First-principles data

Formula & Symmetry & Functional & Remark & Result & measured \\
\hline
Ba2BiInS5 & Cmc21 & LAK & - & ΔH$_f$ -1.50 eV per atom & - \\
LaAu2Ge2 & I4/mmm & revPBE+D3 & - & ΔH$_f$ -0.62 eV per atom & - \\
rock-salt europium monoxide & - & revPBE & - & magnetic moment per atom 3.50 μ_B/atom & saturation moment per atom = 3.45 μB \\
NdIr2 & Fd-3m & revTPSS & - & volume 18.2 A^3/atom & volume = 18.33 Å³/atom (diffraction) \\
delafossite CoPdO2 & R-3m & optB86b-vdW & - & volume 10.3 A^3/atom & - \\
CsNO3 & P31 & DFT-HSE06 & - & ΔH$_f$ -0.99 eV per atom & formation enthalpy = -506.1 kJ/mol (298.15 K, National Bureau of Standards evaluation of thermochemical measurements) \\
La2O2(SO4) & C2/c & HSEsol & - & length of lattice vector a 14.282 Å; lattice parameter b 4.243 Å; c-axis lattice parameter 8.296 Å; angle between the a and c axes 107.02 deg & a = 14.362, b = 4.288, c = 8.391 Å (single crystal, single-crystal diffraction, on the paper's own axes) \\
platinum diselenide & P$\bar{3}$m1 & PBE0 & it relaxed far from the starting structure & theoretical minimum vertical gap between the valence and conduction bands 2.43 eV & - \\
PtAs2 & Pa-3 & rVV10 & - & length of lattice vector a 6.139 Å & a = 5.94 Å (sperrylite, pyrite type, X-ray diffraction) \\
α-Li2IrO3 & C2/m & DFT-HSE06 & - & aggregate shear modulus 48.5 GPa; effective isotropic Young modulus Y 125 GPa; isotropic Poisson's ratio 0.291; elastic stiffness c11 165 GPa; elastic stiffness c12 67.5 GPa; elastic stiffness c13 63.1 GPa & - \\
CuSe$_3$Br & Pmna & vdW-DF3-opt2, Reuss's bound, as under hydrostatic pressure & - & bulk modulus B$_0$ 18 GPa & - \\
Ba3Er2P4S16 & Pbcn & DFT-r2SCAN & - & length of lattice vector a 19.251 Å; lattice parameter b 10.324 Å; c-axis lattice parameter 12.657 Å & a = 19.078, b = 10.241, c = 12.568 Å (293 K, diffraction, on the paper's own axes) \\
beta-iron selenide & P4/nmm & DFT-r2SCAN & - & volume 22.3 A^3/atom & volume = 19.68 Å³/atom (293 K, diffraction) \\
SnMn$_3$ & P6$_3$/mmc & revPBE+D3 & - & aggregate shear modulus 64.3 GPa; effective isotropic Young modulus Y 165 GPa; isotropic Poisson's ratio 0.283; elastic stiffness c11 247 GPa; elastic stiffness c12 91.0 GPa; elastic stiffness c13 51.8 GPa & C13 = 18.1 GPa (hexagonal kagome, antiferromagnetic, single crystal, 300 K, resonant ultrasound spectroscopy) \\
InYBa$_2$Se$_5$ & Cmc2$_1$ & PBE+D3 & - & length of lattice vector a 4.254 Å; lattice parameter b 18.685 Å; c-axis lattice parameter 13.234 Å & a = 4.252, b = 18.74, c = 13.271 Å (153 K, diffraction, on the paper's own axes) \\
Cs$_4$GeP$_4$Se$_{12}$ & Pca2$_1$ & vdW-DF-cx & - & theoretical bandgap energy 1.14 eV & Cs4GeP4Se12 (orthorhombic): band gap = 2.0 eV \\
anti-CdI2-type tantalum hemicarbide & - & rVV10 & - & length of lattice vector a 3.138 Å; c-axis lattice parameter 4.990 Å & a = 3.105, c = 4.944 Å (hcp) \\
delta-hafnium nitride & - & revPBE & - & longitudinal velocity of sound 5.79 km/s; transverse elastic wave velocity 3.31 km/s; Debye temperature (Θ$_D$) 474 K & Debye temperature = 421 K (calorimetric) \\
CdEr$_2$S$_4$ spinel & - & DFT-r2SCAN & - & volume 24.8 A^3/atom & volume = 24.42 Å³/atom (diffraction) \\
SrLiBO$_3$ & P2$_1$/c & DFT-PBE & - & length of lattice vector a 6.659 Å; lattice parameter b 6.691 Å; c-axis lattice parameter 7.872 Å; angle between the a and c axes 123.83 deg & a = 6.476, b = 6.684 Å (diffraction, on the paper's own axes) \\
CsScSe$_2$O$_6$ & Pnma & DFT-r2SCAN & - & cohesive energy 4.56 eV per atom & - \\
chalcopyrite cadmium silicon arsenide & I$\bar{4}$2d & DFT-HSE06 & - & electronic dielectric constant 10.6 & electronic permittivity = 11.6 (in the basal plane) \\
α-bismuth selenide & - & rVV10 & - & bulk modulus B$_0$ 38 GPa & bulk modulus = 53 GPa (rhombohedral tetradymite, 300 K, high-pressure powder XRD) \\
fluorite cadmium fluoride & Fm$\bar{3}$m & revPBE+D3 & - & electronic dielectric constant 2.81 & electronic permittivity = 2.4 (fluorite, 80 K) \\
Mg3Al2Si3O12 & Ia-3d & LAK & without LO-TO splitting & highest-frequency Γ mode without LO–TO splitting 1071 cm-1 & - \\
tetragonal CeC2 & I4/mmm & DFT-r2SCAN & - & cohesive energy 6.71 eV per atom & - \\
Na$_3$Li(SO$_4$)$_2$·6H$_2$O & R3c & r2SCAN+D3 & - & bulk modulus B$_0$ 36 GPa & - \\
cubic BaSnO3 & Pm-3m & HSEsol & - & theoretical minimum vertical gap between the valence and conduction bands 3.29 eV & smallest direct gap = 3.5 eV (cubic perovskite, approximate) \\
Ir$_3$La & R$\bar{3}$m & r2SCAN+rVV10, corrected for spin-orbit coupling & - & ΔH$_f$ -0.56 eV per atom & - \\
titanium trisulfide & P2$_1$/m & vdW-DF3-opt2 & without LO-TO splitting & highest-frequency Γ mode without LO–TO splitting 531 cm-1 & highest zone-centre phonon = 559 cm⁻¹ (298 K, Ag mode, Raman) \\
β-PbO2 & P42/mnm & BLYP & - & length of lattice vector a 5.161 Å; c-axis lattice parameter 3.486 Å & a = 4.946, c = 3.379 Å (rutile) \\
cubic BaF2 & Fm-3m & MS2 & - & volume 19.7 A^3/atom & volume = 19.86 Å³/atom (diffraction) \\